Calculated properties

PW91 predicts that cubic Si7C in P-43m (+0.8% isotropic strain within the (111) plane) has a D(E) averaged from about 0.2 eV below to about 0.2 eV above EF of 0.048 states/eV per atom.

PBEsol gives CaF2-type cobalt disilicide (-3% isotropic strain within the (001) plane) a calculated density of 5.169 g/cm³, a mean distance to the closest neighbouring atom of 2.292 Å, a shortest Co nearest-neighbour distance of 2.292 Å, a first-shell Co bond distance (max.) of 2.292 Å and a strain along the (001) plane normal of 4.038 %. Experimentally, unstrained CoSi2 (cubic, Fm-3m) has a density of 5 g/cm³.

rev-vdW-DF2 predicts that rhombohedral MoSTe in R3m (+2.4% isotropic strain within the (0001) plane) has a softest optical mode frequency at q = 0 (negative if unstable) of 157.8 cm⁻¹.

PBE+D3 predicts that tetragonal Li3AgCl3Br in I4mm (uniaxial strain ε = +2% along [110]) has an E(ε) − E(0) of 0.903 meV/atom and a uniaxial normal stress (compression negative) of 0.734 GPa.

PBEsol predicts that HfScB2 in Pmc21 has a calculated density of 7.955 g/cm³, a mean distance to the closest neighbouring atom of 2.161 Å, a lattice parameter along the a axis of 3.191 Å, a unit-cell parameter b of 4.908 Å, a c-axis lattice parameter of 6.532 Å and a mean Sc-site bond distance (CN = 6) of 2.518 Å.

GW (G₀W₀@PBE) gives monoclinic HfZrGe2O8 in C2/m (uniaxial strain ε = +0.5% along [010]) a theoretical bandgap energy of 2.92 eV.

MACE-MPA-0 (machine-learned potential) predicts that trigonal Cu2ZnHfO4 in P-3m1 has a Voigt–Reuss–Hill shear modulus of 17.55 GPa, a Young's modulus E in the Hill approximation of 50.57 GPa, a C11 of 183.0 GPa, a C12 of 90.43 GPa, a C13 of 120.9 GPa and a C33 of 299.8 GPa.

PBE gives monoclinic Hf3GeO8 in C2/m a mean Hf-site bond distance (CN = 6) of 2.090 Å.

PBE predicts that orthorhombic YScO3 (yttrium scandate) in Imma (remark: doubtful: it includes the strain energy of another functional's geometry) has an energy per atom referenced to the R-3c structure of -29.31 meV/atom.

r2SCAN+D3(BJ) gives monoclinic ordered WSe0.75Te1.25 in Pm (+1% isotropic strain within the (001) plane) a lattice parameter along the a axis of 6.188 Å, a unit-cell parameter b of 3.459 Å, a c-axis lattice parameter of 13.68 Å, a calculated density of 9.134 g/cm³, a mean distance to the closest neighbouring atom of 2.659 Å and a shortest W nearest-neighbour distance of 2.532 Å.

PBEsol gives HgZnS2 in P3m1 (at 2 GPa) (remark: without LO-TO splitting) a highest optical phonon frequency at Γ of 340 cm⁻¹.

PET-OMat-S (machine-learned potential) gives tetragonal ordered Hf0.5Zr0.5O2 in P-4m2 (-0.75% isotropic strain within the (001) plane) an atomic volume of 11.3 Å^3/atom.

PET-MAD-S 1.6 (machine-learned potential) gives monoclinic Li4Au3Cu3Ge2 in Cm (+1.2% isotropic strain within the (010) plane) an atomic volume of 16.4 Å^3/atom.

PBEsol predicts that trigonal NaInB2C2 in P-3m1 (1.5 GPa) has an atomic volume of 10.7 Å^3/atom.

MACE-MPA-0 (machine-learned potential) gives Ba2ZrTiO6 in P4/mmm (-1% uniaxial strain along [001]) an E(ε) − E(0) of 1.105 meV/atom and a uniaxial normal stress (compression negative) of -2.510 GPa.

LDA gives monoclinic SiO2 (silica) in Cc a theoretical min. direct gap of 5.552 eV. Experimentally, SiO2 (P42/mnm) has an optical gap of 8.75 eV (single crystal, 290 K, optical absorption threshold).